When SnMg7S6Se2 [No. 156] is calculated with HLE16, the electron effective mass is 1.47 m_e.
We ran r2SCAN on LiLu2NbO6 [P21/c] (-0.8% biaxial strain in the (010) plane) and found that its computed smallest direct gap is 4.030 eV.
We ran LAK on CsVAs2O7 [No. 5] (+4.5% biaxial strain in the (010) plane, other dimensions held) and found that its magnetic moment is 0.18 μB/atom.
We ran LDA on C7H6Bi2 [P21] and found that its hole mass (harmonic mean over directions) is 0.830 m_e.
When B20 CrGe [P213] (-3% biaxial strain in the (001) plane, other dimensions held) is calculated with PBEsol, the mean distance to the nearest neighbour is 2.337 Å, the shortest distance from Ge to its first shell of neighbours is 2.337 Å and the longest distance from Ge to its first shell of neighbours is 2.893 Å.
We ran HSE06 on In2GaBN4 [No. 160] and found that its density is 6.322 g/cm³, its mean distance to the nearest neighbour is 1.846 Å, its lattice constant a is 3.232 Å, its lattice constant c is 31.90 Å and its mean distance from the Ga site to its 4 nearest neighbours is 1.961 Å.
We ran DD-PBE0 on C20H10I8O4 [No. 2] and found that its computed band gap is 3.57 eV.
We ran r2SCAN on NiV2Ge2 [No. 12] and found that its mean distance from the V site to its first shell of neighbours is 2.675 Å.
When COSe [No. 160] (at 1 GPa) is calculated with rev-vdW-DF2, the computed smallest direct gap is 3.751 eV.
We ran PBEsol on MnCo2Pt9 [No. 123] and found that its lowest optical phonon at the zone centre (negative if imaginary) is 65.53 cm⁻¹.
When PtAgB2F8 [No. 164] is calculated with SevenNet-l3i5 (machine-learned potential), the lowest optical phonon at the zone centre (negative if imaginary) is -122.3 cm⁻¹.
We ran r2SCAN on C14 TiCr2 [No. 194] (-1% biaxial strain in the (0001) plane) and found that its volume is 13.1 Å³/atom. In experiments on unstrained TiCr2 (P63/mmc), the volume is 14.05 Å³/atom (diffraction).
When Sr3SiS [No. 221] is calculated with BEEF-vdW, the volume is 35.6 Å³/atom.
We ran MACE-MPA-0+D3(BJ) (machine-learned potential) on C7H5Br2NO2 [P-1] (at 3 GPa) and found that its volume is 11.1 Å³/atom. In experiments on C7H5Br2NO2 (P-1) at ambient pressure, the volume is 12.35 Å³/atom (293 K, diffraction).
We ran HSE06 on Sn4S6SeTe [R3m] (+3.6% shear strain between [11-20] and [0001]) and found that its mean distance to the nearest neighbour is 2.598 Å, its shortest distance from Sn to its first shell of neighbours is 2.554 Å and its longest distance from Sn to its first shell of neighbours is 2.881 Å.
We ran PBEsol on BaZrO3 [No. 140] (remark: doubtful) and found that its hole mass (harmonic mean over directions) is 4.763 m_e.
We ran BEEF-vdW on PdNi2 [No. 164] and found that its magnetic moment is 0.55 μB/atom.
We ran PET-OMat-S (machine-learned potential) on Y2Mn3FeSi4 [No. 115] and found that its bulk modulus is 127 GPa.
We ran PBEsol on Ti3SiC [Cmcm] and found that its bulk modulus is 176 GPa.
We ran HISS on LaAu4Al3 [No. 123] and found that its computed band gap is 0.00 eV.
We ran WC on SrMgPt4Sn2 [No. 166] and found that its density of states within about 0.2 eV of the Fermi level is 0.359 states/eV per atom.
When Cs2CaCu2S4 [No. 12] is calculated with optPBE-vdW, the volume is 26.2 Å³/atom.
When ordered Sn0.5Ge0.2Si0.3 [No. 44] is calculated with MACE-MPA-0 (machine-learned potential), the bulk modulus is 55 GPa.
When Hg4Zn2S3Te3 [P3m1] is calculated with B3LYP, the computed band gap is 0.60 eV.